{"compound": "Sn2VSe6", "system": "2D form, strained +3% along both in-plane axes", "method": "PBE", "N(E) within ~0.2 eV of EF [states/eV per atom]": 0.515, "degree of spin polarisation around EF [%]": 52.66, "largest single-site spin moment (m_max) [μB]": 0.984, "energy relative to the unstrained structure [meV atom⁻¹]": 13.85, "avg. in-plane σ2D (tension > 0) [N/m]": 1.801}
{"compound": "cubic IrNiSi", "space_group": "F-43m, No. 216", "method": "LDA", "average volume per atom [Å³ per atom]": 13.5}
{"compound": "orthorhombic HfZr2SiO8", "space_group": "C222, No. 21", "method": "r2SCAN", "theoretical density [g/cm3]": 5.663, "average nearest-neighbor distance [angstrom]": 1.913, "lattice constant a [angstrom]": 5.449, "b [angstrom]": 10.16, "unit-cell parameter c [angstrom]": 5.476, "average distance from the Si site to its 6 nearest neighbors [angstrom]": 1.829}
{"compound": "Ge2Bi3SbTe8", "system": "2D form, strained +1.5% along both in-plane axes", "method": "PBEsol", "calculated band gap [eV]": 0.73}
{"compound": "hexagonal Hf9Mn4As", "space_group": "P6_3/mmc, No. 194", "method": "PBE", "net magnetization [Bohr magnetons per atom]": 0.19}
{"compound": "tetragonal ordered Ca0.5Sr0.5SnO3", "space_group": "P4/mmm, No. 123", "method": "HSE06@PBE", "calculated band gap [eV]": 3.33}
{"compound": "LaTe3", "system": "2D form", "method": "PBEsol", "N(E) within ~0.2 eV of EF [states/eV per atom]": 0.223}
{"compound": "2H-CuAlO2", "space_group": "P6_3/mmc, No. 194", "system": "under 10 GPa pressure", "method": "PBEsol", "change in cell volume [%]": -5.052}
{"compound": "rhombohedral MnO", "space_group": "R-3m, No. 166", "method": "PBEsol", "lattice constant a [angstrom]": 3.146, "unit-cell parameter c [angstrom]": 7.284, "theoretical density [g/cm3]": 5.662, "average nearest-neighbor distance [angstrom]": 2.184, "measured": "a = 3.149, c = 7.591 Å (rhombohedrally distorted rock salt, powder, neutron total scattering); MnO (rock salt, Fm-3m): density 5.365 g/cm³ (298 K, X-ray)"}
{"compound": "orthorhombic Ga3As2Sb", "space_group": "C222_1, No. 20", "method": "r2SCAN", "remark": "doubtful: it includes the strain energy of another functional's geometry", "formation energy [eV atom⁻¹]": -0.36}
{"compound": "SnGeSi2O8", "space_group": "Cmm2", "system": "-1.6% biaxial strain in the (100) plane", "method": "PBEsol", "maximum distance from Sn to its first-shell neighbors [angstrom]": 2.005, "ε⊥ (normal to the (100) plane) [%]": 0.642}
{"compound": "trigonal GePbCSn", "space_group": "P3m1, No. 156", "system": "under biaxial strain of -1.5% in the (0001) plane", "method": "PBEsol", "remark": "doubtful", "N(E) within ~0.2 eV of EF [states/eV per atom]": 0.272, "average Fermi velocity [10⁵ m/s]": 4.149}
{"compound": "cubic Sm3InN", "space_group": "Pm-3m, No. 221", "method": "PBE", "N(E) within ~0.2 eV of EF [states/eV per atom]": 3.956, "degree of spin polarisation around EF [%]": 75.23, "largest single-site spin moment (m_max) [μB]": 5.408}
{"compound": "Sb2O5", "space_group": "P21/c", "system": "+0.8% biaxial strain in the (100) plane", "method": "HSE06", "calculated direct gap Eg,dir [eV]": 1.818}
{"compound": "orthorhombic MgB2Si2", "space_group": "Pnnm, No. 58", "method": "PBEsol", "formation energy [eV atom⁻¹]": 0.15}
{"compound": "merenskyite (PdTe2)", "system": "shear strain of +2.25% between the [1-100] and [0001] directions", "method": "PET-OMAD-S (machine-learned potential)", "energy relative to the unstrained structure [meV atom⁻¹]": 1.149, "shear stress [GPa]": 0.675}
{"compound": "AgBiO2", "space_group": "C2/m", "method": "SevenNet-l3i5+D3(BJ) (machine-learned potential)", "energy difference ΔE with respect to the P4mm phase [meV atom⁻¹]": -146.3}
{"compound": "ScBi2FeO6", "space_group": "R3", "system": "+0.5% biaxial strain in the (0001) plane", "method": "PBE", "ε⊥ (normal to the (0001) plane) [%]": -0.310}
{"compound": "tetragonal Tl2CsScF6", "space_group": "I4/m, No. 87", "system": "under 2 GPa pressure", "method": "r2SCAN", "remark": "doubtful", "hole eff. mass (directional harmonic avg.) [m₀]": 2.076}
{"compound": "tetragonal SnZnTe2", "space_group": "I4/mcm, No. 140", "method": "RPBE", "N(E) within ~0.4 eV of EF [states/eV per atom]": 0.481}
{"compound": "monoclinic CdZn5O6", "space_group": "Cm, No. 8", "system": "under biaxial strain of +2.4% in the (100) plane", "method": "PBE0@PBE", "calculated direct gap Eg,dir [eV]": 2.661}
{"compound": "wurtzite MgTe", "space_group": "P6_3mc, No. 186", "system": "under biaxial strain of +0.5% in the (0001) plane", "method": "r2SCAN", "calculated direct gap Eg,dir [eV]": 3.098, "measured": "unstrained MgTe (β, wurtzite, P63mc): band gap 3.49 eV (direct)"}
{"compound": "orthorhombic Ni5AgSn2", "space_group": "Amm2, No. 38", "method": "vdW-DF-cx", "N(E) within ~0.2 eV of EF [states/eV per atom]": 0.660}
{"compound": "cubic ordered Sn0.75Si0.25C", "space_group": "P-43m, No. 215", "method": "PBE+D3", "average volume per atom [Å³ per atom]": 14.7}